* YZn (Pnma, No. 62): DFT-r2SCAN relative change in magnetic moment per unit volumetric strain, (dM/M)/(dV/V) -0.57, bulk modulus (K) 62.0 GPa [measured: YZn (Pm-3m): bulk modulus = 64.2 GPa (single crystal, from single-crystal elastic constants)]
* double perovskite Ca2FeTaO6: DFT-HSE06 computed electronic band gap 3.69 eV
* FrTiI3 (C2/m, No. 12): DFT-HSE06 computed direct band gap 2.40 eV, computed E_gap with SO coupling 2.33 eV
* InVSbO6 (C2/c, No. 15): r²SCAN+U compression modulus 173 GPa